La<sub>2</sub>ScAlO<sub>6</sub> in C2/m, +3% biaxial strain in the (100) plane / GGA-PBEsol / theoretical VBM–CBM gap: 3.61 eV
SiSn in P3m1 / rSCAN / density of states within about 0.2 eV of the Fermi energy: 0.146 states/eV per atom
Ti4Al2CN in P-3m1 / vdW-DF-C09 (remark: doubtful: it includes the strain energy of another functional's geometry) / enthalpy of formation: -1.13 eV/atom
ScH<sub>2</sub>F in P4/mmm, on the lattice of InH2F / PET-MAD-S 1.6 (machine-learned potential) (remark: without LO-TO splitting) / maximum zone-center phonon frequency (no LO-TO splitting): 1649 cm⁻¹
TaWCo6 in P4/mmm / GGA-PBEsol / density of states within about 0.2 eV of the Fermi energy: 0.947 states/eV per atom
HgZn<sub>3</sub>Te<sub>4</sub> in P3m1, +1.5% biaxial strain in the (11-20) plane / PET-MAD-S 1.6 (machine-learned potential) / total energy per atom referenced to zero strain: 3.687 meV atom⁻¹ / avg. in-plane stress (+ = tension): 1.258 GPa
ZrNbC<sub>2</sub> in R-3m, -0.75% uniaxial strain along [0001] / GGA-PBE / DOS at the Fermi level: 0.325 states/eV per atom / ⟨v<sub>F</sub>⟩: 6.737 10⁵ m/s / total energy per atom referenced to zero strain: 0.969 meV atom⁻¹ / uniaxial stress (+ tensile, − compressive): -3.170 GPa
hcp Zn / LDA / density of states within about 0.2 eV of the Fermi energy: 0.177 states/eV per atom / ⟨v<sub>F</sub>⟩: 14.67 10⁵ m/s
W<sub>2</sub>S<sub>3</sub>Te in Pmn2<sub>1</sub> / HSE06@PBE / theoretical VBM–CBM gap: 1.12 eV
Cd3B2Pb3C2 in P-6m2 / PET-MAD-S 1.6 (machine-learned potential) / enthalpy of formation: 1.13 eV/atom
10H-SiC in P3m1, +2% uniaxial strain along [1-100], other dimensions held / r²SCAN / theoretical VBM–CBM gap: 2.27 eV [experiment: unstrained SiC (phase not stated): band gap = 3.0 eV (indirect)]
YNbO<sub>4</sub> in P-4m2, at 6 GPa / revPBE (remark: doubtful) / conduction-band effective mass: 0.64 m₀
Sr<sub>2</sub>ZrRuO<sub>6</sub> in P4/mmm / AM05 (remark: not the ground state; doubtful: it includes the strain energy of another functional's geometry) / enthalpy of formation: -2.61 eV/atom
AlSi2O6 in C222, -1% biaxial strain in the (001) plane / MACE-MPA-0 (machine-learned potential) / total energy per atom referenced to zero strain: 0.646 meV atom⁻¹ / avg. in-plane stress (+ = tension): -0.650 GPa
PtNiGeSi in Pm, +2.4% biaxial strain in the (001) plane / AM05 / theoretical VBM–CBM gap: 0.00 eV
NaNbO<sub>3</sub> in Pna2<sub>1</sub> / PBE0@PBE / theoretical minimum direct band gap: 5.370 eV [experiment: NaNbO3 (Pbcm): smallest direct gap = 4.45 eV (295 K, spectroscopic ellipsometry)]